Computed values

- TiVN$_2$ (C2/m): HSE06 hybrid DFT volume 8.8 Å³/atom
- BeCd$_4$Te$_5$ (I$\bar{4}$), under 2 GPa pressure: r²SCAN+D3(BJ) volume 30.4 Å³/atom
- Na2LiInBr2Cl4 (P1), +1.6% uniaxial strain along [100]: DFT-LDA volume 24.6 Å³/atom
- Cu4MnSe4 (I-42m): PET-OMat-S (machine-learned potential) (remark: without LO-TO splitting) highest Γ-point phonon frequency 234 cm-1
- ZrMoN (P31m): DFT (PBEsol) E$_{form}$ -0.97 eV/atom
- LaYSc2Au4Ga4 (C2/m): DFT-LDA (remark: doubtful: it includes the strain energy of another functional's geometry) E$_{form}$ -0.82 eV/atom
- ScZnInO$_4$ (Imma): BEEF-vdW E$_{form}$ -2.25 eV/atom
- Ti$_3$CN$_2$ (I4/mmm): MS0 volume 9.7 Å³/atom
- YAu2In (Fm-3m), on the lattice of ZrAu2In: DFT (PBEsol) intrinsic resistivity at 300 K 16.7 μΩ-cm
- Li$_2$Ba$_2$SbAs (P$\bar{6}$m2): r2SCAN meta-GGA calculated E$_g$^dir 1.204 eV
- Rb$_2$ZnGeSe$_4$ (I$\bar{4}$2m): r2SCAN meta-GGA orientationally averaged effective hole mass (harmonic average) 0.694 m0
- ordered Ge$_{0.25}$Si$_{0.75}$ (C2/m): r2SCAN meta-GGA (remark: without LO-TO splitting) highest Γ-point phonon frequency 507 cm-1 [experiment: Ge0.25Si0.75 (diamond-type random alloy, Fd-3m): highest zone-centre phonon = 502 cm⁻¹ (film, 300 K, Raman scattering)]
- Mg$_2$ZnO$_3$ (Immm): DFT (PBEsol) (remark: without LO-TO splitting) highest Γ-point phonon frequency 489 cm-1
- InAl$_2$P$_2$Sb (Cm): OFR2 (remark: doubtful: it includes the strain energy of another functional's geometry) E$_{form}$ -0.34 eV/atom
- Ti2N (P-3m1), +1.2% shear strain between [11-20] and [1-100]: GFN1-xTB (tight binding) (remark: without LO-TO splitting) highest Γ-point phonon frequency 365 cm-1
- SrCa$_3$Te$_2$S$_2$ (Cmmm), biaxially strained by +0.75% in the (001) plane: r2SCAN meta-GGA (remark: without LO-TO splitting) highest Γ-point phonon frequency 260 cm-1